{"compound": "ordered Hg0.2Zn0.8Te", "space_group": "I-4m2, No. 119", "system": "sheared by +3.6% between the [100] and [001] axes", "method": "r2SCAN+SOC", "elastic strain energy [meV atom⁻¹]": 3.575, "shear component of the stress tensor [GPa]": 1.067}
{"compound": "SnHfS4", "space_group": "C2/c, No. 15", "method": "DFT (r2SCAN)", "remark": "doubtful: it includes the strain energy of another functional's geometry", "formation energy [eV per atom]": -1.12}
{"compound": "ordered Sr0.5Ca0.5S", "space_group": "R-3m, No. 166", "method": "PET-OMAD-S (machine-learned potential)", "B_0 [GPa]": 56}
{"compound": "AuPtRuV", "space_group": "Pmmm, No. 47", "system": "biaxial ε_∥ = +1.5%, (100) plane", "method": "SOGGA", "density of states within about 0.2 eV of the Fermi energy [states/eV per atom]": 0.980, "mean carrier speed at the Fermi energy [10⁵ m/s]": 2.735, "spin polarization around the Fermi energy [%]": 47.26, "maximum spin magnetic moment on a single atom [μ_B]": 0.800, "elastic strain energy [meV atom⁻¹]": 6.433, "average in-plane normal stress (+ tensile, − compressive) [GPa]": 4.828}
{"compound": "Zr2Pt2GePb", "space_group": "R3m, No. 160", "method": "hybrid DFT (HSE06)", "computed minimum direct band gap [eV]": 1.718}
{"compound": "FeLiBr4", "space_group": "I-4, No. 82", "system": "using the LiFeCl4 cell parameters", "method": "hybrid DFT (HSE06)", "remark": "doubtful: it relaxed to a cell whose proportions differ from the given one's by over 8%; without LO-TO splitting", "highest-frequency Γ mode without LO–TO splitting [cm-1]": 323}
{"compound": "ilmenite NiTiO3", "space_group": "R-3", "system": "-0.5% uniaxial strain along [0001]", "observed": "unstrained NiTiO3 (R-3): volume = 10.11 Å³/atom (diffraction)", "method": "r2SCAN+rVV10", "remark": "not the ground state", "average volume per atom [Å3/atom]": 9.9}
{"compound": "Zn4AgAu3", "space_group": "R-3m, No. 166", "method": "hybrid DFT (HSE06)", "average volume per atom [Å3/atom]": 15.9}
{"compound": "RaTiO3", "space_group": "Pm-3m", "method": "r2SCAN+D3(BJ)-ATM", "formation energy [eV per atom]": -3.31}
{"compound": "Sn3InLu2O6", "space_group": "C2/m, No. 12", "method": "MACE-MPA-0 (machine-learned potential)", "average volume per atom [Å3/atom]": 16.6}
{"compound": "Al2ZnZr", "space_group": "P4/mmm, No. 123", "system": "pressurized to 1.5 GPa", "method": "SevenNet-0 (machine-learned potential)", "lowest optical-branch frequency at the BZ center (negative for an imaginary mode) [cm-1]": 100.9}
{"compound": "CrGe4", "space_group": "Im-3m, No. 229", "method": "DFT (LDA)", "density of states within about 0.2 eV of the Fermi energy [states/eV per atom]": 0.611, "spin polarization around the Fermi energy [%]": 22.94, "maximum spin magnetic moment on a single atom [μ_B]": 1.522}
{"compound": "ordered Si0.75Ge0.25TeI", "space_group": "P1, No. 1", "system": "biaxial ε_∥ = -0.75%, (010) plane", "method": "rVV10", "average volume per atom [Å3/atom]": 35.5}
{"compound": "8H-SiC", "system": "biaxial ε_∥ = +1%, (0001) plane", "observed": "unstrained SiC (8H, P63mc): band gap = 2.86 eV (indirect, exciton gap)", "method": "HSE12s", "computed energy band gap [eV]": 2.63}
{"compound": "In3AlP2As2", "space_group": "Amm2", "system": "+0.5% uniaxial strain along [001]", "method": "hybrid DFT (HSE06)", "computed energy band gap [eV]": 1.27}
{"compound": "Al2GaBAs4", "space_group": "Pmm2", "method": "PBEsol+D4", "formation energy [eV per atom]": -0.16}
{"compound": "PdRb2F5", "space_group": "P4/mmm, No. 123", "method": "hybrid DFT (HSE06)", "average volume per atom [Å3/atom]": 20.2}
{"compound": "TeSe2", "space_group": "C2", "system": "+1.6% uniaxial strain along [010], other dimensions held", "method": "rVV10", "remark": "doubtful: it relaxed to a cell whose proportions differ from the given one's by over 8%", "lowest optical-branch frequency at the BZ center (negative for an imaginary mode) [cm-1]": 100.2}
{"compound": "IrNi2Co9", "space_group": "P-62m, No. 189", "method": "vdW-DF-C09", "density of states within about 0.4 eV of the Fermi energy [states/eV per atom]": 1.139, "spin polarization around the Fermi energy [%]": -30.98, "maximum spin magnetic moment on a single atom [μ_B]": 1.634}
{"compound": "ordered SbSeI0.75Cl0.25", "space_group": "Cm, No. 8", "method": "rVV10", "formation energy [eV per atom]": -0.51}
{"compound": "GaTa2C MAX phase", "space_group": "P63/mmc, No. 194", "system": "biaxial ε_∥ = -2.4%, (0001) plane", "method": "DFT (r2SCAN)", "strain along the (0001) plane normal [%]": 2.319}
{"compound": "GeC", "space_group": "Ama2", "method": "DFT (r2SCAN)", "formation energy [eV per atom]": 0.87}
{"compound": "ordered ZnS0.8Te0.2", "space_group": "R3m, No. 160", "system": "pressurized to 1.5 GPa", "method": "GW (G₀W₀@r2SCAN)", "computed minimum direct band gap [eV]": 1.457}
{"compound": "GaAl4P5", "space_group": "I-4", "system": "+1.6% biaxial strain in the (001) plane", "method": "BEEF-vdW", "average volume per atom [Å3/atom]": 21.2}
{"compound": "SnCuBa", "space_group": "P63/mmc, No. 194", "method": "MACE-MPA-0 (machine-learned potential)", "remark": "without LO-TO splitting", "highest-frequency Γ mode without LO–TO splitting [cm-1]": 149}
{"compound": "AlGa2In3P6", "space_group": "C222, No. 21", "system": "using the In3Ga2AlAs6 cell parameters", "method": "DFT (PBEsol)", "computed minimum direct band gap [eV]": 0.500}
{"compound": "Ni4Pt3PdGe2Si2", "space_group": "I4mm, No. 107", "method": "DFT (PBEsol)", "polycrystalline P-wave velocity [km/s]": 5.011, "aggregate shear-wave velocity V_S [km/s]": 2.331, "Θ_D (elastic) [K]": 332.9}
{"compound": "AlHg2CuSe4", "space_group": "I-42m, No. 121", "method": "PET-OMAD-S (machine-learned potential)", "Hill-averaged shear modulus G_H [GPa]": 18.77, "Young's modulus (Voigt–Reuss–Hill average) [GPa]": 50.89, "C11 [GPa]": 72.48, "C12 [GPa]": 50.29, "C13 [GPa]": 51.80, "C33 [GPa]": 75.81}
{"compound": "CuCdY2", "space_group": "P4/mmm, No. 123", "method": "DFT (PBEsol)", "B_0 [GPa]": 70}
{"compound": "IrLiSe2", "space_group": "P-3m1, No. 164", "system": "using the LiIrS2 cell parameters", "method": "DFT (LDA)", "remark": "without LO-TO splitting", "highest-frequency Γ mode without LO–TO splitting [cm-1]": 413}
{"compound": "ordered Sr2LaAl0.5In0.5O", "space_group": "I4/mmm, No. 139", "method": "DFT (r2SCAN)", "density of states within about 0.2 eV of the Fermi energy [states/eV per atom]": 0.200}
{"compound": "PtS2Cl2", "space_group": "C2/m", "system": "+2.4% uniaxial strain along [010]", "method": "HSE06+D3", "computed minimum direct band gap [eV]": 1.246, "elastic strain energy [meV atom⁻¹]": 4.050, "σ (uniaxial, tension positive) [GPa]": 2.637}